compound & symmetry & system & method & remark & result & experiment \\
\hline
Sc2AsO & R-3m & Ge substituting for As, 1 in 7 & r2SCAN meta-GGA & - & a-axis lattice constant 3.512 Å; c-axis length 17.36 Å; ⟨d⟩ from the doped site to its 6 NNs 2.611 Å; atomic volume change ΔΩ/Ω_0 0.223 % & - \\
orthorhombic Ba2As & Pnma & Si-for-As substitution, 1 out of 8 & r2SCAN meta-GGA & - & a-axis lattice constant 8.221 Å; lattice constant b 5.060 Å; c-axis length 10.74 Å; ⟨d⟩ from the doped site to its 9 NNs 3.531 Å; atomic volume change ΔΩ/Ω_0 0.687 % & - \\
monoclinic ordered Cs0.5Rb0.5TlI2 & P2/m & - & r2SCAN meta-GGA & - & a-axis lattice constant 8.973 Å; lattice constant b 5.172 Å; c-axis length 8.984 Å & - \\
perovskite gadolinium orthochromite & - & Cl-for-O substitution (4-fold site), 1 out of 24 & DFT (PBEsol) & not the ground state & a-axis lattice constant 5.520 Å; lattice constant b 7.688 Å; c-axis length 5.318 Å; ⟨d⟩ from the doped site to its 2 NNs 2.229 Å; atomic volume change ΔΩ/Ω_0 2.747 % & - \\
orthorhombic In2SiO & Fdd2 & - & r2SCAN meta-GGA & - & a-axis lattice constant 7.698 Å; lattice constant b 7.699 Å; c-axis length 11.49 Å; crystal density 5.338 g/cm³; average nearest-neighbor distance ⟨d_NN⟩ 2.337 Å; Si–neighbour distance averaged over the 4 closest atoms 2.561 Å & - \\
BaCoSe2O8 & R-3 & - & r2SCAN meta-GGA & - & a-axis lattice constant 5.035 Å; c-axis length 22.46 Å & - \\
tetragonal CaCu2P2 & P4/nmm & - & r2SCAN meta-GGA & - & a-axis lattice constant 4.016 Å; c-axis length 9.757 Å & - \\
CuAl2-type iron digermanide & - & Cr-for-Ge substitution, 1 out of 16 & DFT (PBEsol) & - & a-axis lattice constant 5.805 Å; c-axis length 4.860 Å; ⟨d⟩ from the doped site to its 15 NNs 2.823 Å; atomic volume change ΔΩ/Ω_0 -0.437 % & - \\
orthorhombic ordered Mg0.5Hg0.5Te & Pmn2_1 & Cd-for-Hg substitution, 1 out of 8 & r2SCAN meta-GGA & - & a-axis lattice constant 4.621 Å; lattice constant b 9.188 Å; c-axis length 6.519 Å; ⟨d⟩ from the doped site to its 4 NNs 2.838 Å; atomic volume change ΔΩ/Ω_0 -0.026 % & - \\
L10 VIr & P4/mmm & Fe-for-Ir substitution, 1 out of 16 & r2SCAN meta-GGA & - & a-axis lattice constant 2.736 Å; c-axis length 3.613 Å; ⟨d⟩ from the doped site to its 12 NNs 2.615 Å; atomic volume change ΔΩ/Ω_0 -0.834 % & - \\
trigonal HfSnTe4 & P3m1 & Bi-for-Te substitution (site 3 of 4), 1 out of 16 & r²SCAN+D3(BJ) & - & a-axis lattice constant 4.044 Å; c-axis length 13.42 Å; ⟨d⟩ from the doped site to its 3 NNs 2.998 Å; atomic volume change ΔΩ/Ω_0 -1.663 % & - \\
orthorhombic ordered Ge1.5Si1.5C & Pmm2 & - & r2SCAN meta-GGA & - & a-axis lattice constant 3.522 Å; lattice constant b 3.563 Å; c-axis length 10.10 Å; crystal density 4.273 g/cm³; average nearest-neighbor distance ⟨d_NN⟩ 2.136 Å; Ge–neighbour distance averaged over the 4 closest atoms 2.194 Å & - \\
AcCd2BiO6 & R3 & Ag substituting for Cd (site 2 of 2), 1 in 6 & r2SCAN meta-GGA & - & a-axis lattice constant 5.845 Å; c-axis length 15.41 Å; ⟨d⟩ from the doped site to its 6 NNs 2.336 Å; atomic volume change ΔΩ/Ω_0 -0.283 % & - \\
tetragonal YRhAl5 & P4/mmm & Cd-for-Al substitution (12-fold site), 2.5% Cd substitution & r2SCAN meta-GGA & - & a-axis lattice constant 4.280 Å; c-axis length 6.895 Å; atomic volume change ΔΩ/Ω_0 0.452 % & - \\
cubic dinickel orthosilicate & Fd-3m & Hf-for-Ni substitution, 1 out of 8 & r2SCAN meta-GGA & - & a-axis lattice constant 8.151 Å; ⟨d⟩ from the doped site to its 6 NNs 2.102 Å; atomic volume change ΔΩ/Ω_0 4.116 % & - \\
monoclinic strontium iron niobate & P2_1/c & - & r2SCAN meta-GGA & not the ground state & a-axis lattice constant 5.631 Å; lattice constant b 5.610 Å; c-axis length 9.719 Å & - \\
In3Ga2AlN6 & R3 & O substituting for N (site 1 of 4), 8.33% O & r2SCAN meta-GGA & - & a-axis lattice constant 5.784 Å; c-axis length 16.60 Å; ⟨d⟩ from the doped site to its 4 NNs 2.116 Å; atomic volume change ΔΩ/Ω_0 0.723 % & - \\
monoclinic Ru2Pt5AgAl7 & Cm & - & r2SCAN meta-GGA & - & a-axis lattice constant 6.897 Å; lattice constant b 3.982 Å; c-axis length 19.13 Å & - \\
Ca3Al2Si2 & C2/m & Ge substituting for Al, 1 in 10 & r2SCAN meta-GGA & - & a-axis lattice constant 6.101 Å; lattice constant b 18.41 Å; c-axis length 4.066 Å; ⟨d⟩ from the doped site to its 3 NNs 2.481 Å; atomic volume change ΔΩ/Ω_0 -0.670 % & - \\
triclinic SrMg2Sn4 & P-1 & - & r2SCAN meta-GGA & - & a-axis lattice constant 6.482 Å; lattice constant b 6.991 Å; c-axis length 9.111 Å & - \\
rhombohedral Co4GaGe3 & R3 & Al-for-Co substitution (next to 6 Co, 1 Ga and 6 Ge), 1 out of 16 & DFT (PBEsol) & - & a-axis lattice constant 6.463 Å; c-axis length 8.037 Å; ⟨d⟩ from the doped site to its 13 NNs 2.653 Å; atomic volume change ΔΩ/Ω_0 1.571 % & - \\
Cs4Ti3S14 & C2/c & - & r2SCAN meta-GGA & - & a-axis lattice constant 21.59 Å; lattice constant b 8.531 Å; c-axis length 13.99 Å; interaxial angle β in the conventional cell 114.2 degrees & a = 21.329, b = 8.415, c = 13.678 Å (153 K, on the paper's own axes) \\
triclinic LiGeSe2 & P-1 & S-for-Se substitution (site 3 of 6), 1 out of 24 & HSE06 hybrid DFT & - & a-axis lattice constant 6.899 Å; lattice constant b 8.770 Å; c-axis length 10.72 Å; average nearest-neighbor distance at the doped site 2.170 Å; atomic volume change ΔΩ/Ω_0 -0.427 % & - \\
triclinic ordered GaAs0.5Sb0.5 & P1 & Te-for-Sb substitution (site 3 of 4), 1 out of 8 & r2SCAN meta-GGA & - & a-axis lattice constant 4.207 Å; lattice constant b 7.244 Å; c-axis length 14.47 Å; ⟨d⟩ from the doped site to its 4 NNs 2.749 Å; atomic volume change ΔΩ/Ω_0 1.380 % & - \\